Q: What does r2SCAN+rVV10 give for CuRe2O8 [P-1]?
A: The E_f is -1.54 eV per atom.

Q: What does HSE06+D3 give for BiSeI [Pnma]?
A: The cell volume per atom is 30.5 Å³/atom.
Measurements on it find a volume of 32.34 Å³/atom (293 K, diffraction).

Task: estimate the r²SCAN result for TlF3 [I4/mcm].
Answer: net magnetic moment μ 0.00 Bohr magnetons per atom

Q: What does r2SCAN linear response, Monte Carlo give for Ac₂NiO₄ [I4/mmm]?
A: The Néel temperature from linear-response theory is 234 K.

Q: What does r2SCAN+rVV10 give for Rb₂PaTaSe₆ [P6₃/mmc]?
A: The calculated band gap is 0.00 eV.

Task: estimate the GGA-PBE result for pyrochlore PbIrO₃.
Answer: ρ_calc 10.70 g/cm^3, decomposition energy ΔEd (compound minus competing phases) 49 meV atom⁻¹, cohesive energy (E_coh) 4.82 eV per atom and D(EF) 0.60 per eV per atom

Task: estimate the r2SCAN+rVV10 result for TiNb₃C₂ [Pm].
Answer: E_f -0.64 eV per atom

Q: What does r2SCAN+U+rVV10 give for KVWBr₆ [P3]?
A: The ρ_calc is 4.30 g/cm^3 and the decomposition energy ΔEd (compound minus competing phases) is 27 meV atom⁻¹.

Q: What does GW (G0W0@r2SCAN) give for wolframite InTaO4 [P2/c] (start: r²SCAN)?
A: The calculated band gap is 5.66 eV.

Task: estimate the r2SCAN+rVV10 result for BiCu2I5 [I4/m].
Answer: E_f -0.29 eV per atom

Q: What does HSE give for Rb₂GeAs₂ [Ibam]?
A: The calculated band gap is 1.62 eV.

Q: What does HSE give for olivine-type BeAl₂O₄?
A: The calculated Eg^dir is 8.33 eV.
Experiment gives BeAl2O4 (Pnma) a band gap of 9.0 eV (chrysoberyl, single crystal).